Formula, Symmetry, System, Functional, Remark, Calculated band gap [eV], measured
AlBN2, Pmn21, at a pressure of 16 GPa, WC, -, 4.16, -
ordered MgTe0.25Se0.75, P63mc, -, evGW@r2SCAN, -, 4.08, -
ordered In0.25Ga0.5Al0.25As0.5P0.5, P2, -, LDA (VWN), -, 0.75, -
CdAlSbSe, R3m, "under biaxial strain of -3.6% in the (0001) plane, other dimensions fixed", r²SCAN, -, 0.91, -
Cu3Au-type NbIr3, -, -, DFT-LDA, -, 0.00, -
CaInAlCl6, P312, -, DFT-LDA, -, 3.00, -
LiFeCl4, Cmmm, -, r²SCAN, doubtful: it relaxed to a cell whose proportions differ from the given one's by over 8%, 1.16, -
GaAlS2Se, Cm, -, rVV10, -, 1.53, -
Cu3Au-type VPt3, -, -, r²SCAN, -, 0.00, -
ScAlPAs, R3m, "(11-20) biaxial strain, ε = +0.5%", HSE, -, 1.52, -
BaCu2S2, I41/amd, "(001) biaxial strain, ε = -2%", HSE03, -, 2.48, "unstrained BaCu2S2 (α, Pnma): band gap = 2.3 eV"
ordered Mg0.5Cd0.5S, R3m, -, TASK, -, 3.56, -
Pb4SSe2Te, R3m, at 4 GPa, DD-r2SCANH, -, 0.69, -
MnFeAs4, P2/m, -, rVV10, -, 0.00, -
ZnF2, R-3m, -, HSE06+D3(BJ), -, 6.25, ZnF2 (P42/mnm): band gap = 7.0 eV
InHgBi2As2, Pm, constrained to the CdHgBi2As2 lattice, HSE, -, 0.00, -
SiP, C2/m, -, LC-ωPBE, -, 5.92, SiP (Cmc21): band gap = 1.71 eV
CsBiSTe, R3m, -, evGW@r2SCAN, -, 2.17, -
ordered In0.5Ga0.5P0.25As0.75, R3m, -, r²SCAN, -, 0.21, -
ScZn2, Fd-3m, -, r2SCAN+D3(BJ)-ATM, -, 0.00, -
Li3BiSe3S, Cm, -, BEEF-vdW, -, 0.54, -
InAl2N3, P3m1, -, HSE, -, 2.32, -
YTl2BiSe2S2, P2/m, -, GW (G₀W₀@PBEsol), -, 1.15, -
PtRu3, Pm-3m, -, AM05+SOC, -, 0.00, -
CsCl-type CoSi, Pm-3m, +4.5% shear strain between [001] and [110], GGA-PBEsol, -, 0.00, -
HfRu2Si2, I4/mmm, -, HSE, -, 0.00, -
BeZn3Se3Te, P3m1, -, HSE, -, 1.72, -
rock-salt SnTe, Fm-3m, "+3% [110] uniaxial strain, lateral dimensions fixed", BLYP, -, 0.31, "unstrained SnTe (NaCl type, Fm-3m): band gap = 0.3 eV"
CdMg3S2Te2, Pm, +1.5% biaxial strain in the (001) plane, rVV10, -, 0.84, -
Rh5Ge3, Cmmm, -, HSE, -, 0.00, "Rh5Ge3 (Pbam): band gap = 0 eV (a metal, no gap)"
SeTe2, P1, "(001) biaxial strain, ε = -0.5%", TM, -, 0.70, -
calcite LuBO3, R-3c, -, HSE, -, 6.97, -